Computed values

We ran PET-OMat-S (machine-learned potential) on HfZrNbN$_{3}$ in I4mm and found that its C44 is 80.72 GPa.
We ran PBE on the (100) facet of PdNiGe$_{2}$ in Pmn2$_{1}$ (5.3-Å-thick slab) and found that its ⟨d$_{NN}$⟩ is 2.386 Å, its slab thickness d between the centres of the outermost atoms is 3.598 Å and its smallest interatomic separation is 2.332 Å.
We ran MACE-MPA-0 (machine-learned potential) on $\mathrm{Sn_{Ge}}^{0}$ (site 4 of 4) in SnSi$_{5}$Ge$_{6}$ in Pmm2 (24-atom supercell, referenced to the pure elements) and found that its formation enthalpy is 0.4 eV.
When a nanosheet of dibismuth tritelluride in R$\bar{3}$m (2 ML) is calculated with HSE06, the theoretical E$_{gap}$ is 0.9 eV. In the lab, Bi2Te3 (rhombohedral tetradymite, R-3m) shows a band gap of 0.14 eV (film, 10 layers, 300 K, ARPES).
We ran PET-OMat-S (machine-learned potential) on Al$_{7}$P$_{3}$Sb$_{4}$ in C2 and found that its formation enthalpy is -0.3 eV atom⁻¹.
We ran r2SCAN on the (10-10) surface of ZrN in P63/mmc (8.2 Å film) and found that its vacuum work function is 4.0 eV. Experiment gives ZrN (Fm-3m) a work function of 3.9 eV.
When the (100) facet of ordered W$_{0.5}$Mo$_{0.5}$ in Cmmm (4.7-Å-thick slab) is calculated with PBEsol, the average DOS within approximately ±0.2 eV of the Fermi level is 1.987 states/eV per atom.
When $\mathrm{C_{P}}$ in Al$_{2}$NP in R3m (1 in every 7 substituted) is calculated with PET-OMat-S (machine-learned potential), the energy of substitution is 0.7 eV.
When a sheet of Bi2OS2 is calculated with PBE0@PBE, the EA is 3.6 eV.
We ran PBE0 on $\mathrm{F_{O}}$ (site 1 of 10) in Ta$_{3}$VO$_{10}$ in Pm (F doping level: 10%) and found that its theoretical occupied-unoccupied gap is 2.083 eV, its net spin magnetisation per cell is 0.999 Bohr magnetons and its largest local spin magnetic moment μ$_{spin}$ is 1.014 Bohr magnetons.
We ran PBE on the (010) facet of MoAl$_{2}$ in Cmmm (12.1-Å-thick slab) and found that its γ$_{surf}$ is 1.8 J/m2.
When MgZn2-type ScOs$_{2}$ is calculated with r2SCAN, the unit-cell parameter a is 5.173 Å and the c is 8.570 Å. Experiment gives it a = 5.179, c = 8.484 Å (C14).
We ran r2SCAN on the (11$\bar{2}$0) facet of silver hydrogen difluoride in R$\bar{3}$m (9.3-Å-thick slab) (remark: doubtful: it includes the strain energy of another functional's geometry) and found that its γ$_{surf}$ is 0.3 J/m2.
When a neutral O interstitial in SnGeO4 in Cmmm (24-atom cell, from the pure elements) is calculated with r2SCAN+D3(BJ)-ATM, the formation enthalpy is 2.2 eV.
We ran PBEsol on $\mathrm{O_{i}}^{0}$ in BaTaSbO$_{6}$ in P312 (27-site supercell) (remark: doubtful) and found that its theoretical max. energy gap near E$_{F}$ is 2.838 eV.
We ran PBEsol on the (001) surface of HfTiO4 in P21 (10.2 Å film) and found that its γ$_{surf}$ is 2.8 J/m2.
When the (110) facet of ordered In$_{0.25}$Al$_{0.75}$ in Pmmm (7.2-Å-thick slab) is calculated with PET-OMat-S (machine-learned potential), the γ$_{surf}$ is 0.5 J/m2.
When $\mathrm{In_{Ga}}$ in wurtzite gallium monophosphide (1 in every 18 substituted) is calculated with PBE0@PBE, the theoretical max. energy gap near E$_{F}$ is 2.752 eV and the theoretical occupied-unoccupied gap is 2.752 eV. In experiments on GaP (P63mc), the band gap is 2.19 eV (nanostructure, film, 10 K, photoluminescence excitation).
We ran MACE-MPA-0 (machine-learned potential) on a neutral Si vacancy in TaSi2 in P3212 (27-atom cell, Ta-rich) and found that its formation enthalpy is 1.1 eV.
We ran LDA on Al$_{2}$Bi$_{2}$Te$_{3}$ in R$\bar{3}$m and found that its average DOS within approximately ±0.4 eV of the Fermi level is 0.275 states/eV per atom.
When the (11$\bar{2}$0) facet of LiPt in P$\bar{6}$m2 (4.1-Å-thick slab) is calculated with PBE, the γ$_{surf}$ is 1.5 J/m2.
We ran PBEsol on $\mathrm{Vac_{C}}^{0}$ in TiGeCSi in P3m1 (36-site supercell) and found that its average outward movement of the atoms coordinating the defect site is 0.012 Å and its maximum change in position of a host atom is 0.305 Å.
When the (11$\bar{2}$0) facet of Ba$_{2}$PtAuAs$_{2}$ in P$\bar{6}$m2 (8.8-Å-thick slab) is calculated with PBEsol, the vacuum work function is 3.4 eV.
We ran PBEsol on the (11$\bar{2}$0) facet of NbSiC$_{2}$ in R3m (6.4-Å-thick slab) (remark: doubtful: the gap is so narrow that the bands may be crossed or inverted) and found that its theoretical E$_{gap}$ is 0.0 eV.
When Cs$_{4}$CdAsP in R3m is calculated with r2SCAN, the unit-cell parameter a is 6.300 Å, the c is 28.78 Å, the density is 3.777 g cm⁻³, the ⟨d$_{NN}$⟩ is 3.132 Å and the smallest interatomic separation is 2.396 Å.
We ran r2SCAN on ordered Hf$_{0.5}$Ti$_{0.5}$Si$_{2}$ in P2$_{1}$/m and found that its theoretical E$_{gap}$ is 0.0 eV.
When the (11$\bar{2}$0) facet of GaAlNAs in P3m1 (5.4-Å-thick slab) is calculated with PBE, the EA is 4.6 eV.
We ran PBEsol on the (100) facet of MgFeF$_{4}$ in Cmmm (10.0-Å-thick slab) and found that its ⟨d$_{NN}$⟩ is 1.977 Å, its slab thickness d between the centres of the outermost atoms is 9.234 Å and its smallest interatomic separation is 1.879 Å.
We ran HSE06@PBE on $\mathrm{C_{i}}^{0}$ in diamond (carbon) (32-site supercell) and found that its theoretical max. energy gap near E$_{F}$ is 2.259 eV, its theoretical occupied-unoccupied gap is 2.259 eV, its net spin magnetisation per cell is 2 Bohr magnetons and its largest local spin magnetic moment μ$_{spin}$ is 0.284 Bohr magnetons. In experiments on undoped C (diamond, Fd-3m), the band gap is 5.48 eV (0 K).
We ran LDA on rock-salt strontium monoxide and found that its theoretical max. energy gap near E$_{F}$ is 3.131 eV and its theoretical occupied-unoccupied gap is 3.131 eV. In experiments on it, the band gap is 6.0 eV (NaCl type, approximate).
When $\mathrm{Vac_{Ti}}^{0}$ in TiW in P2$_{1}$/m (32-site supercell) is calculated with r2SCAN, the average DOS within approximately ±0.4 eV of the Fermi level is 1.145 states/eV per atom.
When ordered Sn$_{0.25}$Ge$_{0.25}$Si$_{0.5}$O$_{2}$ in Imm2 is calculated with TPSS, the reciprocal of the direction-averaged inverse hole effective mass is 1.321 m₀.